Calculations on ordered Cd0.2Mg0.8O (space group I-4m2, #119) with HSE06 yield a cell volume per atom of 12.7 Å³ per atom.
Calculations on NbSi3CGe3 (space group R3m) with r2SCAN yield a cell volume per atom of 18.9 Å³ per atom.
With r2SCAN+rVV10, we obtain for Mg1 Sc1 Zr1 (space group P4/nmm, #129) a cell volume per atom of 23.2 Å³ per atom.
With rVV10, we obtain for Cl1 Ga1 Te1 (space group P21/m, #11) a cell volume per atom of 30.0 Å³ per atom. Measurements on Cl1 Ga1 Te1 (Pnnm) find a volume of 28.80 Å³/atom (diffraction).
Calculations on Cd3 Hg2 Mg1 S6 (space group P3m1, #156) with HSE06 yield a cell volume per atom of 25.2 Å³ per atom.
With WC, we obtain for Li1 O4 Rb1 Se1 (space group F-43m, #216) a cell volume per atom of 19.5 Å³ per atom.
With HSE06, we obtain for Cu2 O4 Si1 (space group I-42d, #122) (ε_biax = +1.6% in the (001) plane) a cell volume per atom of 11.4 Å³ per atom.
With rev-vdW-DF2, we obtain for SiC (space group Cmmm) (at 2 GPa) a cell volume per atom of 14.3 Å³ per atom. Experiment gives SiC (24-layer polytype, R3m) at ambient pressure a volume of 10.37 Å³/atom (diffraction).
Calculations on Al1 As2 Ga2 In1 N2 (space group Pm, #6) (ε_biax = +1.5% in the (001) plane) with r2SCAN+SOC yield a cell volume per atom of 17.6 Å³ per atom.
Calculations on Cs1 F1 H1 (space group C2/m, #12) with SOGGA yield a cell volume per atom of 22.5 Å³ per atom.
With LDA, we obtain for Al3 P1 Sb2 (space group P3m1, #156) a cell volume per atom of 25.7 Å³ per atom.
With PET-MAD-S 1.6 (machine-learned potential), we obtain for Al2 As1 Ga2 N3 (space group P3m1, #156) (ε_biax = +3% in the (0001) plane) a cell volume per atom of 13.7 Å³ per atom.